Formula  Symmetry  System  Functional  Remark  Result  observed
Ti2Mo5  C2/m  -  HSE06  -  calculated bandgap energy 0.00 eV  -
Nb5Fe4Au  P4/mmm  -  MACE-MPA-0 (machine-learned potential)  -  elastic constant C44 29.09 GPa; VRH Poisson's ratio 0.408; isotropic aggregate VP 4.780 km s⁻¹; polycrystalline shear wave velocity 1.882 km s⁻¹; Debye temperature ΘD from the average sound velocity 256.4 K  -
Y2Ag2Al3  C2/m  -  PET-OMat-S (machine-learned potential)  -  enthalpy of formation -0.41 eV per atom  -
Hf2IrGe2  P4/mbm  -  BEEF-vdW  -  density of states within about 0.2 eV of the Fermi energy 0.454 states/eV per atom  -
Ag2InSbSe4  Ama2  -  vdW-DF2  doubtful: it includes the strain energy of another functional's geometry  energy difference ΔE with respect to the I-4 ordered configuration 9.164 meV per atom  -
SiSSe  Pmm2  -  HSE06+D3(BJ)  -  volume 21.8 Å³ per atom  -
TaIr2In  P4/mmm  -  PBEsol  -  ρ 17.26 g/cm3; mean nearest-neighbour (NN) spacing 2.761 Å; length of lattice vector a 3.333 Å; cell parameter along the c axis 5.892 Å; mean Ir-site bond distance (CN = 9) 2.783 Å  -
NiAgCu5  R3m  biaxially strained by +2% in the (0001) plane  SevenNet-l3i5 (machine-learned potential)  -  volume 13.0 Å³ per atom  -
Mn4SnSb3  P-6m2  spins 120° spiral  PBEsol  -  mean nearest-neighbour (NN) spacing 2.666 Å  -
NaAgH2S2  Pm  -  PBEsol  -  electron effective mass 0.27 m₀  -
CdLa2MnO6  R3  ordered, space group R3, 71% unlike pairs  HSE06  -  ρ 6.619 g/cm3; mean nearest-neighbour (NN) spacing 2.038 Å  -
Ba2InBi5  I4mm  -2.4% uniaxial strain along [110]  PBEsol  -  volume 32.2 Å³ per atom  -
TaWMoN3  R3  -0.75% strain applied along the [0001] axis  r2SCAN  -  volume 10.3 Å³ per atom  -
ordered BiSbS0.5Te2.5  R3m  +2% strain applied along the [11-20] axis  r2SCAN+D3(BJ)  -  volume 32.3 Å³ per atom  -
CrFe5Al2  I4/mmm  -  PET-OMat-S (machine-learned potential)  -  volume 11.4 Å³ per atom  -
Hf2CoIn  P4/mmm  nonmagnetic calculation  r2SCAN-L  doubtful: it includes the strain energy of another functional's geometry  energy relative to the ferromagnetically initialized state 304.3 meV per Co atom  -
MoGa12  Im-3  -  r2SCAN  doubtful  density of states within about 0.4 eV of the Fermi energy 0.214 states/eV per atom; G_Hill 56.35 GPa; modulus of elasticity (Hill average) 138.6 GPa; elastic constant C11 153.6 GPa; elastic constant C12 51.42 GPa; elastic constant C44 60.15 GPa  -
ordered K0.5Li1.5S  R-3m  -  MACE-MPA-0 (machine-learned potential)  without LO-TO splitting  ω_max(Γ) 432 cm⁻¹  -
TiRuAl2  F-43m  -  PBEsol  -  volume 14.1 Å³ per atom  -
TaCo2  Fd-3m  -  optPBE-vdW  -  volume 12.7 Å³ per atom  volume = 12.59 Å³/atom (diffraction)
N  P6_3/mmc  biaxially strained by +1% in the (0001) plane  PET-OMat-S+D3(BJ) (machine-learned potential)  -  volume 21.8 Å³ per atom  -
Ti5Te4  I4/m  under 1 GPa  LDA  -  density of states within about 0.2 eV of the Fermi energy 0.696 states/eV per atom  -
α-CsReO4  I4_1/amd  under 2 GPa  r2SCAN0  -  calculated bandgap energy 6.74 eV  -
Ba2In2O5  P21/c  -  PBEsol  -  optical transition energy (median) 7.322 eV  -